Relaxed structures from a DFT study of interstitial Pt in La2O3 (Ia-3)

They can include metastable forms and reference structures, such as a clean host or a free molecule. Learned potentials proposed many of the starting structures, and made any amorphous part.

A periodic cell (La32O48Pt, charge +2), relaxed in DD-RSH-CAM:
81
Lattice="0 0 -11.3787 0 11.3787 0 11.3787 0 0" pbc="T T T"
La 2.871 3.187 -11.376
O 9.927 10.078 -10.442
O 4.133 1.471 -10.229
O 7.282 4.274 -10.206
O 1.563 7.146 -10.235
O 10.22 1.658 -9.957
O 1.171 4.099 -9.921
O 4.52 9.765 -9.924
O 1.545 10.28 -9.856
O 7.169 1.184 -9.815
O 4.254 4.563 -9.806
O 7.149 7.538 -9.691
O 9.772 7.203 -9.525
La 5.688 2.845 -8.888
La 0.195 8.597 -8.91
La 8.919 0.109 -8.689
La 3.207 0.02 -8.553
La 2.497 5.663 -8.533
Pt 8.541 8.53 -8.543
La 8.163 5.573 -8.397
La 0.015 2.837 -8.198
La 5.508 8.464 -8.177
O 7.31 9.857 -7.562
O 9.933 9.523 -7.395
O 1.449 1.119 -7.281
O 9.913 4.498 -7.271
O 4.533 1.583 -7.165
O 4.159 6.781 -7.23
O 1.183 7.296 -7.162
O 6.861 4.024 -7.129
O 9.8 1.408 -6.88
O 1.571 4.211 -6.858
O 4.14 9.914 -6.852
O 7.155 6.982 -6.644
La 0.006 0.016 -5.663
La 5.654 0.03 -5.668
La 2.832 2.495 -5.711
La 8.538 3.136 -5.655
La 11.374 5.694 -5.698
La 2.833 8.174 -5.657
La 5.626 5.607 -5.646
La 8.46 8.736 -5.569
O 1.553 9.907 -4.562
O 7.254 1.44 -4.538
O 9.801 7.125 -4.482
O 4.034 4.153 -4.439
O 1.117 1.529 -4.289
O 6.816 9.809 -4.266
O 4.248 1.1 -4.18
O 10.222 4.109 -4.236
O 4.504 7.234 -4.196
O 9.905 10.174 -4.161
O 7.143 4.457 -4.056
O 1.462 6.849 -4.114
La 5.678 2.82 -3.165
La 0.019 8.53 -3.187
La 8.214 0.021 -2.869
La 2.525 11.362 -2.876
La 3.179 5.698 -2.833
La 8.868 5.662 -2.839
La 0.025 2.864 -2.543
La 5.684 8.531 -2.52
O 9.94 1.225 -1.652
O 4.242 10.213 -1.593
O 6.859 1.573 -1.472
O 1.456 4.583 -1.528
O 7.177 6.887 -1.547
O 1.2 9.827 -1.511
O 4.586 4.153 -1.418
O 10.266 7.252 -1.441
O 1.669 1.529 -1.269
O 9.827 4.242 -1.17
O 7.281 9.936 -1.226
O 4.15 7.153 -1.146
La 0.077 0.075 -0.062
La 8.544 2.545 -0.054
La 8.621 8.325 -0.14
La 2.871 8.887 -0.051
La 0.049 5.651 -0.04
La 5.698 5.666 -0.045
La 5.708 11.366 -0.009

A periodic cell (La32O48Pt, charge +1, net moment 1 μB), relaxed in DD-RSH-CAM with forces of up to 0.11 eV/Å left:
81
Lattice="0 0 -11.3787 0 11.3787 0 11.3787 0 0" pbc="T T T"
La 2.821 3.17 -11.371
O 4.19 1.487 -10.259
O 7.247 4.237 -10.224
O 1.55 7.157 -10.208
O 9.755 9.902 -10.213
O 10.136 1.644 -9.971
O 1.139 4.136 -9.923
O 6.837 7.255 -9.914
O 4.559 9.788 -9.927
O 1.344 10.112 -9.874
O 7.132 1.163 -9.807
O 4.208 4.531 -9.809
O 9.881 6.805 -9.808
La 5.72 2.896 -8.899
La 11.275 8.401 -8.824
Pt 0.862 0.001 -8.534
La 3.611 0 -8.535
La 8.844 0 -8.535
La 2.501 5.688 -8.535
La 8.163 5.69 -8.534
La 11.275 2.978 -8.245
La 5.72 8.484 -8.172
O 9.881 4.573 -7.262
O 4.208 6.848 -7.261
O 7.131 10.217 -7.262
O 1.341 1.269 -7.194
O 6.838 4.123 -7.156
O 4.558 1.59 -7.144
O 1.141 7.244 -7.147
O 10.137 9.736 -7.098
O 9.752 1.479 -6.857
O 1.55 4.223 -6.861
O 7.245 7.142 -6.845
O 4.19 9.891 -6.811
La 2.837 2.535 -5.655
La 8.505 3.191 -5.682
La 5.658 5.682 -5.68
La 11.374 5.685 -5.661
La 2.822 8.211 -5.696
La 8.509 8.836 -5.673
La 5.726 11.371 -5.626
La 11.265 11.368 -5.559
O 7.268 1.469 -4.51
O 4.071 4.216 -4.527
O 9.789 7.141 -4.51
O 1.537 9.928 -4.52
O 1.154 1.589 -4.222
O 10.191 4.108 -4.229
O 4.501 7.268 -4.228
O 6.841 9.802 -4.211
O 4.211 1.183 -4.101
O 7.119 4.528 -4.105
O 1.456 6.856 -4.107
O 9.89 10.195 -4.06
La 5.673 2.855 -3.17
La 11.368 8.502 -3.167
La 2.499 0 -2.846
La 8.175 0.001 -2.846
La 3.159 5.69 -2.846
La 8.842 5.689 -2.846
La 11.367 2.877 -2.523
La 5.673 8.524 -2.523
O 9.89 1.183 -1.631
O 1.456 4.523 -1.587
O 7.119 6.852 -1.585
O 4.211 10.197 -1.588
O 6.84 1.578 -1.481
O 4.499 4.111 -1.464
O 10.189 7.271 -1.461
O 1.154 9.79 -1.468
O 1.539 1.452 -1.172
O 9.789 4.239 -1.18
O 4.072 7.162 -1.164
O 7.269 9.911 -1.183
La 5.727 0.009 -0.064
La 11.266 0.013 -0.132
La 8.508 2.542 -0.019
La 5.658 5.695 -0.01
La 11.376 5.694 -0.031
La 8.505 8.19 -0.008
La 2.836 8.843 -0.037

A periodic cell (La32O48Pt), relaxed in DD-RSH-CAM:
81
Lattice="0 0 -11.3787 0 11.3787 0 11.3787 0 0" pbc="T T T"
La 2.819 3.162 -11.364
O 4.204 1.496 -10.274
O 7.249 4.24 -10.222
O 1.564 7.125 -10.226
O 9.705 9.898 -10.237
O 10.114 1.649 -9.963
O 1.296 10.033 -9.97
O 1.144 4.121 -9.916
O 6.837 7.251 -9.914
O 4.567 9.774 -9.932
O 7.13 1.16 -9.806
O 4.212 4.53 -9.803
O 9.879 6.813 -9.815
La 5.726 2.893 -8.899
La 11.297 8.461 -8.847
Pt 0.981 0.001 -8.534
La 8.866 0.001 -8.534
La 2.491 5.69 -8.535
La 8.176 5.689 -8.534
La 3.625 11.377 -8.537
La 11.296 2.917 -8.223
La 5.724 8.486 -8.171
O 9.88 4.566 -7.254
O 4.212 6.848 -7.267
O 7.129 10.219 -7.264
O 6.835 4.128 -7.156
O 1.144 7.258 -7.153
O 1.294 1.348 -7.098
O 4.564 1.604 -7.138
O 10.113 9.73 -7.108
O 9.704 1.482 -6.832
O 1.564 4.255 -6.845
O 7.248 7.14 -6.848
O 4.205 9.883 -6.795
La 2.809 2.53 -5.656
La 8.505 3.196 -5.681
La 5.653 5.682 -5.682
La 11.372 5.691 -5.676
La 2.819 8.218 -5.705
La 8.508 8.846 -5.673
La 5.729 -0.001 -5.628
La 11.292 0.004 -5.629
O 7.264 1.475 -4.497
O 4.076 4.226 -4.519
O 9.781 7.141 -4.515
O 1.547 9.927 -4.534
O 1.154 1.588 -4.185
O 10.195 4.11 -4.223
O 4.5 7.271 -4.232
O 6.835 9.806 -4.209
O 4.211 1.18 -4.101
O 7.116 4.534 -4.1
O 1.454 6.859 -4.11
O 9.885 10.197 -4.076
La 5.666 2.854 -3.171
La 11.364 8.522 -3.183
La 2.483 0.002 -2.845
La 8.19 -0.001 -2.845
La 3.156 5.689 -2.846
La 8.849 5.69 -2.845
La 11.365 2.859 -2.508
La 5.666 8.525 -2.521
O 9.885 1.182 -1.617
O 1.454 4.521 -1.581
O 7.116 6.846 -1.59
O 4.211 10.199 -1.591
O 6.835 1.573 -1.482
O 4.5 4.109 -1.459
O 10.196 7.268 -1.468
O 1.155 9.79 -1.506
O 1.546 1.454 -1.157
O 9.781 4.238 -1.175
O 4.075 7.153 -1.173
O 7.263 9.905 -1.193
La 5.728 0.002 -0.063
La 11.291 11.375 -0.062
La 8.508 2.532 -0.017
La 5.653 5.696 -0.009
La 11.372 5.688 -0.014
La 8.507 8.184 -0.012
La 2.81 8.851 -0.035

A periodic cell (La32O48Pt, charge -1, net moment 1 μB), relaxed in DD-RSH-CAM:
81
Lattice="0 0 -11.3787 0 11.3787 0 11.3787 0 0" pbc="T T T"
La 2.796 3.132 -11.334
O 4.246 1.51 -10.309
O 7.238 4.248 -10.222
O 1.575 7.128 -10.227
O 9.704 9.913 -10.226
O 10.032 1.685 -9.961
O 1.288 10.02 -9.984
O 1.129 4.155 -9.92
O 6.837 7.256 -9.914
O 4.57 9.77 -9.935
O 7.112 1.154 -9.804
O 4.205 4.53 -9.798
O 9.875 6.814 -9.816
La 5.722 2.892 -8.904
La 11.316 8.502 -8.813
Pt 1.038 0 -8.535
La 3.638 0 -8.534
La 8.847 -0.001 -8.535
La 2.482 5.688 -8.534
La 8.186 5.692 -8.534
La 11.317 2.877 -8.257
La 5.723 8.489 -8.166
O 9.874 4.564 -7.254
O 4.205 6.85 -7.273
O 7.111 10.227 -7.265
O 6.839 4.122 -7.156
O 1.13 7.224 -7.15
O 1.288 1.359 -7.085
O 4.571 1.608 -7.134
O 10.033 9.696 -7.109
O 9.703 1.467 -6.845
O 1.573 4.251 -6.841
O 7.237 7.131 -6.846
O 4.246 9.868 -6.761
La 2.804 2.524 -5.66
La 8.519 3.187 -5.689
La 5.641 5.68 -5.685
La 11.369 5.681 -5.684
La 2.796 8.248 -5.733
La 8.498 8.833 -5.661
La 11.326 11.333 -5.686
La 5.732 11.375 -5.62
O 7.276 1.476 -4.493
O 4.073 4.227 -4.514
O 9.777 7.129 -4.509
O 1.553 9.912 -4.496
O 1.168 1.588 -4.193
O 10.191 4.106 -4.225
O 4.508 7.272 -4.235
O 6.835 9.812 -4.197
O 4.218 1.184 -4.096
O 7.113 4.537 -4.103
O 1.451 6.854 -4.11
O 9.887 10.171 -4.077
La 5.666 2.854 -3.169
La 11.369 8.526 -3.172
La 2.48 0 -2.846
La 8.216 0.001 -2.846
La 3.152 5.691 -2.845
La 8.847 5.689 -2.845
La 11.366 2.852 -2.519
La 5.664 8.526 -2.522
O 9.886 1.206 -1.614
O 1.451 4.523 -1.584
O 7.113 6.845 -1.589
O 4.217 10.197 -1.592
O 6.833 1.566 -1.494
O 4.506 4.107 -1.457
O 10.189 7.274 -1.466
O 1.167 9.792 -1.498
O 1.554 1.468 -1.196
O 9.779 4.25 -1.179
O 4.074 7.152 -1.176
O 7.278 9.903 -1.199
La 5.733 0.003 -0.07
La 11.327 0.047 -0.004
La 8.496 2.546 -0.032
La 5.643 5.697 -0.008
La 11.372 5.7 -0.009
La 8.518 8.193 0.001
La 2.803 8.854 -0.033

A periodic cell (La32O48Pt, charge -2), relaxed in DD-RSH-CAM with forces of up to 0.11 eV/Å left:
81
Lattice="0 0 -11.3787 0 11.3787 0 11.3787 0 0" pbc="T T T"
La 5.732 11.356 -11.359
La 5.758 5.675 -11.346
La 2.828 8.876 -11.306
O 1.545 7.065 -10.375
O 7.3 4.191 -10.261
O 9.742 9.925 -10.262
O 4.171 1.461 -10.225
O 1.247 4.056 -9.951
O 9.832 6.688 -10.035
O 1.596 10.477 -9.989
O 10.24 1.604 -9.943
O 6.88 7.269 -9.889
O 4.604 9.807 -9.889
O 7.177 1.182 -9.809
O 4.273 4.514 -9.809
La 5.769 2.853 -8.877
La 11.017 8.433 -8.886
La 2.627 5.644 -8.612
La 8.894 0.046 -8.535
La 3.238 11.335 -8.507
La 8.368 5.771 -8.4
La 0.078 2.816 -8.216
La 5.69 8.471 -8.146
Pt 2.103 8.436 -7.835
O 1.564 1.192 -7.265
O 9.967 4.332 -7.294
O 7.238 10.173 -7.321
O 4.593 1.609 -7.151
O 4.348 6.65 -7.219
O 10.032 7.155 -7.225
O 10.223 9.967 -7.244
O 6.955 4.047 -7.132
O 1.627 4.33 -6.926
O 9.896 1.433 -6.836
O 7.186 7.136 -6.785
O 4.344 9.935 -6.696
La 8.726 8.715 -5.851
La 11.247 5.776 -5.791
La 0.128 11.288 -5.774
La 2.908 2.517 -5.692
La 8.626 3.124 -5.692
La 5.745 5.609 -5.681
La 5.845 11.372 -5.704
La 3.126 8.337 -5.365
O 7.385 1.433 -4.489
O 4.145 4.172 -4.475
O 9.829 7.136 -4.378
O 1.704 9.938 -4.414
O 1.237 1.575 -4.261
O 10.276 4.161 -4.294
O 1.551 6.909 -4.166
O 6.873 9.79 -4.201
O 10.021 10.171 -4.17
O 4.295 1.156 -4.116
O 7.224 4.437 -4.073
O 4.703 7.146 -4.105
La 5.757 2.796 -3.162
La 0.053 8.517 -3.165
La 8.273 11.308 -2.884
La 2.577 0.025 -2.809
La 3.242 5.643 -2.814
La 8.902 5.661 -2.849
La 0.045 2.824 -2.576
La 5.753 8.529 -2.469
O 9.957 1.166 -1.655
O 1.516 4.469 -1.639
O 7.19 6.826 -1.563
O 4.261 10.206 -1.561
O 6.898 1.536 -1.465
O 4.579 4.079 -1.451
O 10.259 7.255 -1.484
O 1.191 9.787 -1.457
O 1.603 1.481 -1.199
O 9.835 4.167 -1.246
O 7.308 9.893 -1.178
O 4.149 7.132 -1.133
La 0.038 5.645 -0.055
La 8.53 8.141 -0.05
La 8.567 2.509 -0.03
La 2.893 3.13 -0.016
La 0.034 11.377 -0.022

A periodic cell (La32O48Pt, charge -3, net moment 1 μB), relaxed in DD-RSH-CAM with forces of up to 0.10 eV/Å left:
81
Lattice="0 0 -11.3787 0 11.3787 0 11.3787 0 0" pbc="T T T"
La 5.76 5.686 -11.359
La 2.833 8.887 -11.29
La 5.738 11.359 -11.34
O 1.534 7.059 -10.38
O 7.301 4.198 -10.262
O 9.735 9.925 -10.268
O 4.182 1.472 -10.213
O 1.241 4.046 -9.96
O 9.833 6.69 -10.044
O 1.592 10.5 -10.003
O 10.24 1.603 -9.945
O 6.888 7.272 -9.903
O 4.614 9.807 -9.88
O 7.186 1.2 -9.79
O 4.271 4.508 -9.819
La 5.764 2.851 -8.861
La 11.03 8.436 -8.892
La 2.627 5.646 -8.62
La 8.877 0.038 -8.523
La 3.239 11.332 -8.502
La 8.375 5.776 -8.402
La 0.073 2.811 -8.22
La 5.689 8.47 -8.155
Pt 2.105 8.403 -7.782
O 1.555 1.2 -7.269
O 9.966 4.331 -7.295
O 4.382 6.613 -7.278
O 7.236 10.155 -7.3
O 10.045 7.149 -7.235
O 10.224 9.966 -7.25
O 4.576 1.613 -7.131
O 6.966 4.047 -7.138
O 1.622 4.333 -6.93
O 9.884 1.435 -6.846
O 7.197 7.131 -6.785
O 4.327 9.941 -6.808
La 11.253 5.781 -5.798
La 8.716 8.725 -5.842
La 0.123 11.29 -5.772
La 2.907 2.527 -5.689
La 8.613 3.109 -5.696
La 5.74 5.609 -5.688
La 5.757 11.285 -5.609
La 3.146 8.383 -5.294
O 7.364 1.418 -4.481
O 4.141 4.184 -4.482
O 9.837 7.13 -4.383
O 1.612 9.936 -4.439
O 1.236 1.573 -4.272
O 10.279 4.151 -4.303
O 6.994 9.75 -4.202
O 10.022 10.186 -4.165
O 4.282 1.229 -4.09
O 7.233 4.431 -4.088
O 1.563 6.917 -4.127
O 4.725 7.092 -4.104
La 5.76 2.808 -3.16
La 0.048 8.52 -3.165
La 8.897 5.661 -2.855
La 2.624 11.341 -2.853
La 8.287 11.31 -2.885
La 3.248 5.653 -2.815
La 0.064 2.812 -2.582
La 5.694 8.592 -2.51
O 9.967 1.174 -1.658
O 1.518 4.461 -1.64
O 7.186 6.813 -1.575
O 6.906 1.553 -1.454
O 10.248 7.25 -1.487
O 1.196 9.771 -1.46
O 4.582 4.086 -1.449
O 4.253 10.255 -1.448
O 1.617 1.473 -1.204
O 9.834 4.167 -1.25
O 7.3 9.905 -1.184
O 4.143 7.151 -1.132
La 0.037 5.644 -0.065
La 8.518 8.142 -0.068
La 0.044 0.001 -0.036
La 8.57 2.516 -0.025
La 2.895 3.12 -0.024

A periodic cell (La32O48Pt, charge -4), relaxed in DD-RSH-CAM:
81
Lattice="0 0 -11.3787 0 11.3787 0 11.3787 0 0" pbc="T T T"
La 2.901 3.12 -11.37
La 5.746 5.67 -11.317
La 2.852 8.86 -11.242
O 1.475 7.071 -10.493
O 9.757 9.907 -10.274
O 4.191 1.481 -10.22
O 7.316 4.184 -10.25
O 9.825 6.708 -10.027
O 1.631 10.578 -10.034
O 7.203 1.162 -9.911
O 10.235 1.614 -9.926
O 1.251 4.049 -9.948
O 6.875 7.258 -9.883
O 4.722 9.899 -9.908
O 4.284 4.515 -9.789
La 11.029 8.445 -8.851
La 5.843 2.79 -8.815
La 2.642 5.653 -8.613
La 8.835 0.108 -8.461
La 3.247 11.315 -8.498
La 8.343 5.789 -8.391
La 0.088 2.803 -8.199
La 5.622 8.451 -8.162
Pt 2.229 8.398 -7.999
O 1.573 1.179 -7.255
O 9.944 4.323 -7.312
O 7.244 10.088 -7.342
O 10 7.153 -7.226
O 10.2 9.981 -7.241
O 4.52 1.639 -7.146
O 6.926 4.161 -7.134
O 4.311 6.593 -7.121
O 1.601 4.317 -6.899
O 10.003 1.438 -6.789
O 7.161 7.146 -6.77
O 4.368 9.961 -6.672
La 8.697 8.718 -5.856
La 5.91 0.051 -5.782
La 8.557 3.063 -5.768
La 11.23 5.762 -5.801
La 0.148 11.265 -5.775
La 2.903 2.521 -5.679
La 5.74 5.626 -5.644
La 3.085 8.319 -5.427
O 7.392 1.439 -4.418
O 4.125 4.185 -4.441
O 9.816 7.12 -4.38
O 1.72 9.917 -4.405
O 1.239 1.556 -4.253
O 10.275 4.142 -4.302
O 6.922 9.787 -4.217
O 10.038 10.164 -4.16
O 4.296 1.179 -4.104
O 7.218 4.42 -4.068
O 1.544 6.889 -4.126
O 4.668 7.177 -4.09
La 5.753 2.794 -3.152
La 0.057 8.502 -3.155
La 8.892 5.641 -2.862
La 8.285 11.306 -2.889
La 2.584 0.007 -2.808
La 3.229 5.661 -2.792
La 0.042 2.82 -2.594
La 5.749 8.542 -2.485
O 9.968 1.17 -1.658
O 1.507 4.461 -1.641
O 7.178 6.822 -1.57
O 4.264 10.202 -1.582
O 6.917 1.561 -1.483
O 10.231 7.244 -1.491
O 1.171 9.781 -1.456
O 4.573 4.077 -1.427
O 9.82 4.158 -1.27
O 1.617 1.483 -1.208
O 7.318 9.892 -1.196
O 4.159 7.141 -1.119
La 0.012 5.631 -0.051
La 8.57 2.504 -0.033
La 8.527 8.147 -0.042
La 0.019 11.366 -0.023
La 5.733 11.377 -0.002

A periodic cell (La32O48Pt, charge +5, net moment 1 μB), relaxed in HSE06 with forces of up to 0.11 eV/Å left:
81
Lattice="0 0 -11.3787 0 11.3787 0 11.3787 0 0" pbc="T T T"
O 7.251 4.248 -10.306
O 4.125 1.466 -10.227
O 1.571 7.138 -10.171
O 4.439 9.771 -9.95
O 10.178 1.535 -9.906
O 1.186 4.08 -9.921
O 9.297 9.768 -9.87
O 7.128 1.239 -9.773
O 4.237 4.554 -9.844
O 7.175 7.644 -9.785
O 1.415 10.271 -9.821
O 9.777 7.207 -9.448
La 5.639 2.868 -8.879
La 0.283 8.53 -8.772
La 3.165 0.048 -8.557
La 8.31 5.401 -8.598
Pt 8.527 8.549 -8.56
La 8.782 0.296 -8.468
La 2.546 5.623 -8.522
La 5.416 8.517 -8.303
La 0.076 2.813 -8.197
O 7.282 9.882 -7.672
O 9.966 4.452 -7.309
O 9.883 9.452 -7.328
O 1.476 1.123 -7.233
O 4.529 1.593 -7.157
O 6.913 4.145 -7.168
O 4.28 6.777 -7.247
O 7.768 7.319 -7.24
O 1.254 7.284 -7.126
O 1.592 4.207 -6.851
O 4.132 9.914 -6.901
O 9.846 1.442 -6.77
La 2.848 2.513 -5.696
La 0.017 5.681 -5.692
La 0.074 0.047 -5.603
La 5.609 0.043 -5.645
La 8.559 3.168 -5.643
La 5.638 5.582 -5.636
La 2.888 8.186 -5.636
La 8.543 8.816 -5.427
O 7.246 1.453 -4.577
O 4.15 4.218 -4.551
O 9.784 7.12 -4.471
O 1.616 9.906 -4.518
O 6.796 9.817 -4.265
O 1.157 1.544 -4.231
O 10.233 4.113 -4.222
O 4.575 7.223 -4.233
O 4.243 1.131 -4.141
O 7.162 4.503 -4.1
O 1.487 6.84 -4.119
O 9.938 10.178 -4.135
La 5.707 2.818 -3.169
La 0.065 8.511 -3.168
La 8.204 0.048 -2.872
La 3.176 5.685 -2.856
La 8.888 5.62 -2.836
La 2.537 11.366 -2.839
La 0.007 2.85 -2.531
La 5.643 8.544 -2.534
O 9.929 1.166 -1.601
O 1.469 4.54 -1.558
O 7.151 6.872 -1.576
O 4.223 10.214 -1.574
O 6.857 1.556 -1.478
O 4.557 4.126 -1.466
O 1.13 9.832 -1.464
O 10.296 7.223 -1.448
O 4.091 7.147 -1.179
O 7.308 9.93 -1.241
O 1.562 1.454 -1.146
O 9.846 4.217 -1.129
La 8.55 8.227 -0.291
La 0.071 0.095 -0.06
La 8.529 2.507 -0.053
La 0.102 5.626 -0.058
La 5.638 5.63 -0.096
La 2.816 8.865 -0.062
La 2.867 3.158 -0.004
La 5.701 11.363 0

A periodic cell (La32O48Pt, charge +3, net moment 1 μB), relaxed in HSE06:
81
Lattice="0 0 -11.3787 0 11.3787 0 11.3787 0 0" pbc="T T T"
La 2.858 3.186 -11.377
O 7.236 4.206 -10.289
O 4.113 1.477 -10.223
O 1.559 7.17 -10.188
O 6.909 7.311 -9.968
O 10.213 1.571 -9.922
O 1.169 4.125 -9.916
O 4.479 9.792 -9.947
O 9.501 9.784 -9.893
O 7.137 1.211 -9.78
O 4.222 4.555 -9.83
O 1.444 10.28 -9.828
O 9.755 7.165 -9.505
La 5.651 2.86 -8.887
La 0.194 8.591 -8.778
La 8.239 5.483 -8.586
La 3.182 0.032 -8.548
La 8.848 0.22 -8.489
La 2.526 5.671 -8.526
Pt 8.543 8.541 -8.537
La 5.514 8.491 -8.298
La 0.056 2.844 -8.189
O 7.331 9.917 -7.57
O 9.949 4.493 -7.295
O 1.486 1.149 -7.245
O 4.54 1.578 -7.159
O 6.873 4.132 -7.153
O 4.264 6.802 -7.247
O 7.585 7.298 -7.183
O 1.229 7.29 -7.128
O 10.177 9.771 -7.108
O 1.595 4.225 -6.852
O 4.15 9.912 -6.887
O 9.851 1.496 -6.787
La 5.642 0.034 -5.663
La 2.851 2.517 -5.699
La 8.561 3.188 -5.659
La 5.667 5.636 -5.654
La 0.012 5.699 -5.695
La 2.874 8.201 -5.653
La 0.036 0.024 -5.645
La 8.593 8.858 -5.517
O 7.262 1.462 -4.572
O 4.161 4.239 -4.568
O 9.801 7.142 -4.485
O 1.617 9.92 -4.508
O 6.832 9.823 -4.267
O 1.182 1.587 -4.214
O 10.235 4.123 -4.216
O 4.564 7.251 -4.237
O 4.255 1.131 -4.148
O 7.164 4.528 -4.103
O 1.484 6.851 -4.111
O 9.939 10.207 -4.072
La 5.703 2.842 -3.18
La 0.048 8.528 -3.159
La 8.2 0.04 -2.862
La 3.186 5.694 -2.856
La 2.522 0.01 -2.84
La 8.886 5.662 -2.835
La 0.005 2.86 -2.517
La 5.66 8.554 -2.538
O 9.922 1.175 -1.594
O 7.147 6.875 -1.625
O 4.224 10.23 -1.585
O 6.852 1.58 -1.481
O 4.526 4.116 -1.483
O 1.452 4.572 -1.548
O 1.143 9.832 -1.46
O 10.255 7.259 -1.43
O 4.091 7.162 -1.188
O 7.285 9.939 -1.211
O 1.547 1.464 -1.128
O 9.826 4.24 -1.125
La 8.493 8.223 -0.179
La 5.671 5.679 -0.051
La 5.696 0.004 -0.002
La 0.041 0.068 -0.043
La 8.525 2.515 -0.037
La 0.066 5.67 -0.033
La 2.834 8.881 -0.044

A periodic cell (La32O48Pt, charge +5, net moment 1 μB), relaxed in DD-RSH-CAM with forces of up to 0.12 eV/Å left:
81
Lattice="0 0 -11.3787 0 11.3787 0 11.3787 0 0" pbc="T T T"
O 7.253 4.262 -10.29
O 4.126 1.468 -10.223
O 1.569 7.13 -10.182
O 10.178 1.529 -9.923
O 1.19 4.078 -9.923
O 4.237 4.55 -9.85
O 9.32 9.734 -9.87
O 4.45 9.778 -9.946
O 7.129 1.242 -9.773
O 7.229 7.749 -9.769
O 1.42 10.269 -9.831
O 9.768 7.191 -9.454
La 5.639 2.871 -8.882
La 0.282 8.512 -8.81
La 3.167 0.05 -8.558
La 8.313 5.405 -8.569
La 8.774 0.272 -8.513
La 2.542 5.626 -8.523
Pt 8.543 8.528 -8.541
La 5.426 8.544 -8.272
La 0.069 2.806 -8.2
O 7.319 9.865 -7.627
O 9.958 4.435 -7.308
O 4.288 6.787 -7.25
O 9.857 9.307 -7.312
O 1.471 1.128 -7.231
O 4.518 1.6 -7.159
O 6.909 4.148 -7.158
O 7.767 7.322 -7.212
O 1.258 7.278 -7.136
O 1.582 4.209 -6.858
O 4.14 9.926 -6.899
O 9.835 1.416 -6.792
La 2.844 2.518 -5.701
La 0.011 5.682 -5.696
La 0.075 0.068 -5.585
La 5.601 0.06 -5.631
La 8.557 3.161 -5.648
La 5.623 5.573 -5.628
La 2.879 8.184 -5.642
La 8.512 8.795 -5.398
O 7.239 1.462 -4.563
O 4.141 4.222 -4.546
O 9.784 7.115 -4.452
O 1.612 9.91 -4.518
O 6.784 9.832 -4.254
O 1.158 1.547 -4.232
O 10.227 4.108 -4.228
O 4.565 7.225 -4.232
O 4.239 1.142 -4.141
O 7.161 4.503 -4.099
O 1.485 6.843 -4.133
O 9.93 10.171 -4.144
La 5.704 2.826 -3.173
La 0.065 8.508 -3.179
La 8.195 0.058 -2.869
La 3.171 5.691 -2.861
La 8.891 5.619 -2.834
La 2.537 11.366 -2.841
La 0.004 2.85 -2.53
La 5.643 8.547 -2.525
O 9.926 1.174 -1.604
O 1.469 4.534 -1.562
O 7.157 6.884 -1.558
O 4.224 10.212 -1.569
O 6.86 1.569 -1.475
O 4.55 4.13 -1.472
O 1.143 9.831 -1.471
O 10.303 7.224 -1.45
O 7.303 9.941 -1.251
O 1.567 1.455 -1.156
O 4.097 7.147 -1.184
O 9.849 4.215 -1.14
La 8.575 8.261 -0.305
La 0.085 0.103 -0.075
La 8.529 2.516 -0.055
La 0.108 5.618 -0.072
La 5.633 5.608 -0.118
La 2.828 8.872 -0.061
La 2.866 3.159 -0.002
La 5.697 11.375 -0.007

A periodic cell (La32O48Pt, charge +3, net moment 1 μB), relaxed in DD-RSH-CAM:
81
Lattice="0 0 -11.3787 0 11.3787 0 11.3787 0 0" pbc="T T T"
La 2.847 3.176 -11.367
La 5.68 11.365 -11.372
O 7.221 4.197 -10.273
O 4.102 1.462 -10.213
O 1.537 7.15 -10.181
O 10.194 1.552 -9.919
O 1.156 4.109 -9.913
O 6.899 7.313 -9.948
O 4.459 9.778 -9.932
O 9.465 9.756 -9.879
O 7.124 1.198 -9.776
O 4.208 4.535 -9.823
O 1.425 10.261 -9.818
O 9.725 7.157 -9.478
La 5.638 2.842 -8.879
La 0.167 8.569 -8.781
La 8.213 5.477 -8.567
La 3.167 0.022 -8.538
La 8.837 0.198 -8.494
La 2.504 5.654 -8.522
Pt 8.525 8.527 -8.531
La 5.503 8.486 -8.279
La 0.033 2.833 -8.181
O 7.325 9.897 -7.583
O 9.926 4.477 -7.285
O 1.464 1.141 -7.238
O 4.246 6.794 -7.243
O 7.585 7.298 -7.182
O 4.514 1.566 -7.147
O 6.855 4.123 -7.141
O 1.211 7.276 -7.128
O 10.151 9.742 -7.112
O 4.134 9.904 -6.88
O 9.828 1.477 -6.788
O 1.569 4.213 -6.848
La 2.823 2.5 -5.692
La 8.539 3.174 -5.653
La 11.37 5.689 -5.687
La 2.854 8.184 -5.65
La 0.015 0.01 -5.641
La 5.614 0.025 -5.642
La 5.632 5.609 -5.644
La 8.577 8.853 -5.516
O 7.239 1.449 -4.554
O 4.14 4.223 -4.555
O 9.783 7.137 -4.477
O 1.596 9.905 -4.501
O 6.817 9.81 -4.261
O 1.16 1.565 -4.211
O 10.21 4.114 -4.212
O 4.536 7.232 -4.229
O 4.236 1.124 -4.141
O 7.143 4.511 -4.096
O 1.466 6.841 -4.107
O 9.923 10.191 -4.072
La 5.69 2.831 -3.169
La 0.031 8.517 -3.154
La 8.181 0.022 -2.852
La 3.172 5.682 -2.844
La 8.869 5.653 -2.831
La 2.499 11.371 -2.838
La 11.36 2.845 -2.513
La 5.64 8.536 -2.528
O 9.907 1.164 -1.586
O 7.126 6.863 -1.611
O 4.206 10.213 -1.576
O 6.839 1.561 -1.47
O 4.511 4.11 -1.47
O 1.436 4.552 -1.542
O 1.134 9.822 -1.453
O 10.232 7.244 -1.421
O 4.074 7.148 -1.181
O 7.266 9.917 -1.206
O 1.532 1.452 -1.128
O 9.81 4.227 -1.128
La 8.472 8.201 -0.166
La 0.04 0.067 -0.038
La 8.511 2.501 -0.03
La 0.057 5.651 -0.04
La 5.656 5.666 -0.041
La 2.817 8.87 -0.032
